Simulation summary

Crystal  Symmetry  Case  observed  Theory  Remark  Result
InGaSSe  R3m, #160  using the ScInSSe cell parameters  -  DFT-PBEsol  -  mean distance to the nearest neighbour 2.673 Å; mean distance from the Ga site to its 6 nearest neighbours 2.580 Å
Nb3Ge2Sn  P3m1  -  -  HLE17  -  density of states within about 0.4 eV of the Fermi level 0.956 states/eV per atom
MgRb2I2Cl2  I4/mmm, #139  -  -  DFT (LDA)  -  volume 37.1 Å³/atom
silica  P6_322, #182  -  a = 5.01 Å (β-tridymite (intermediate)); SiO2 (amorphous, fused quartz fiber): density 2.2 g/cm³  hybrid DFT (HSE06)  -  lattice constant a 5.079 Å; lattice constant c 8.555 Å; density 2.088 g/cm³; mean distance to the nearest neighbour 1.605 Å; mean distance from Si to its 4 nearest neighbours 1.607 Å
GaTa2B  P6_3/mmc, #194  -  -  DFT (r2SCAN)  -  lattice constant a 3.183 Å; lattice constant c 13.52 Å; density 12.38 g/cm³; mean distance to the nearest neighbour 2.371 Å
In2Mg2S2Se3  P-3m1, #164  -  -  r2SCAN+D3(BJ)  -  lowest optical phonon at the zone centre (negative if imaginary) 25.39 cm⁻¹
tricalcium aluminate  I4/mmm, #139  6 GPa  Ca3Al2O6 (Pm-3m) at ambient pressure: volume 13.43 Å³/atom (diffraction)  PET-OMAD-S (machine-learned potential)  -  volume 11.0 Å³/atom
CaSrI4  P2/m, #10  -  -  MACE-MPA-0+D3(BJ) (machine-learned potential)  -  volume 42.4 Å³/atom
Nb3TaSe2  P4mm, #99  (001) plane strained biaxially by +1.5%  -  HSE06+D3(BJ)  -  lowest optical phonon at the zone centre (negative if imaginary) 62.87 cm⁻¹
Hg2Zn3CdS5Se  Cm, #8  (001) plane strained biaxially by +3.6%  -  r2SCAN+SOC  -  volume 23.9 Å³/atom
Ba2CoAl  R3m  on the lattice of Ba2CoGa  -  hybrid DFT (HSE06)  -  density of states within about 0.2 eV of the Fermi level 0.879 states/eV per atom; mean Fermi velocity 2.713 10⁵ m/s
Zn3MgO4  Pm, #6  -  -  DFT-PBEsol  -  lowest optical phonon at the zone centre (negative if imaginary) 89.90 cm⁻¹
AlHgZnKS4  C2, #5  -  -  r2SCAN0  doubtful: it includes the strain energy of another functional's geometry  energy of mixing from KHg2AlS4 and KZn2AlS4 in the I222 structure 10.57 meV/atom
LaSrPSe  R3m, #160  -  -  PET-MAD-S 1.6 (machine-learned potential)  -  volume 29.4 Å³/atom
ZnGaScO4  R3m, #160  (0001) plane strained biaxially by -0.75%  -  DFT (r2SCAN)  -  lowest optical phonon at the zone centre (negative if imaginary) 104.0 cm⁻¹; mean electronic relative permittivity 4.030; long-wavelength refractive index (mean over directions) 2.007; birefringence (extraordinary less ordinary index) -0.027
TaNbSi2As2  P4mm  -  -  hybrid DFT (HSE06)  -  formation energy -0.67 eV/atom
PdSrAs  P6_3/mmc, #194  -  -  rSCAN  -  volume 23.8 Å³/atom
AlAuHf  P-6m2, #187  -  -  PET-OMat-S (machine-learned potential)  -  formation energy -0.56 eV/atom
Y2Ba2O5  C2/m, #12  -  -  hybrid DFT (HSE06)  -  calculated smallest direct gap 4.561 eV
ScYCTe  P6_3mc, #186  -  -  mBEEF  -  volume 20.4 Å³/atom
Sn2AlMgBa  I-4m2, #119  -  -  hybrid DFT (HSE06)  -  volume 28.3 Å³/atom
BiLaMg2O6  R-3, #148  -  -  AM05  -  calculated smallest direct gap 1.370 eV
Al7Co  P2/m, #10  -  -  DFT (r2SCAN)  -  volume 14.7 Å³/atom
PdFe4Hf  F-43m, #216  applied [110]–[001] shear of +2.25%  -  DFT (r2SCAN)  -  mean distance to the nearest neighbour 2.561 Å; shortest distance from Hf to its first shell of neighbours 2.836 Å; longest distance from Hf to its first shell of neighbours 3.020 Å
Ca4RbCs3As2Sb2  I4mm, #107  -  -  SevenNet-0+D3(BJ) (machine-learned potential)  -  formation energy -0.81 eV/atom
Al2InBAs4  Amm2, #38  -  -  HISS+SOC  -  calculated band gap 0.86 eV
Nb2Ba2O7  C2/m, #12  8 GPa  -  hybrid DFT (HSE06)  -  volume 15.4 Å³/atom
B2 LuZn  Pm-3m  -  -  hybrid DFT (HSE06)  -  density of states within about 0.2 eV of the Fermi level 0.540 states/eV per atom; mean Fermi velocity 6.304 10⁵ m/s
Al2Ga3N3Sb2  R3m, #160  -  -  DFT (r2SCAN)  doubtful  density of states within about 0.2 eV of the Fermi level 0.202 states/eV per atom
ZnHg3S2Te2  Pmm2, #25  +2.4% (001) biaxial strain, out-of-plane dimension fixed  -  DFT (r2SCAN)  -  lowest optical phonon at the zone centre (negative if imaginary) 11.63 cm⁻¹
purple plague (AuAl2)  -  (111) plane strained biaxially by -1.5%  -  DFT-PBEsol  -  density of states within about 0.2 eV of the Fermi level 0.299 states/eV per atom; mean Fermi velocity 10.74 10⁵ m/s; energy relative to the unstrained cell 4.403 meV/atom; mean in-plane stress, positive in tension -2.683 GPa
GeSi11  P-4m2  -  -  GFN1-xTB (tight binding)  -  elastic constant C13 61.20 GPa; elastic constant C33 126.4 GPa; elastic constant C44 56.42 GPa; Poisson's ratio (Hill average) 0.269; Vickers hardness (empirical estimate) 6.875 GPa; longitudinal speed of sound in a polycrystal 7.770 km/s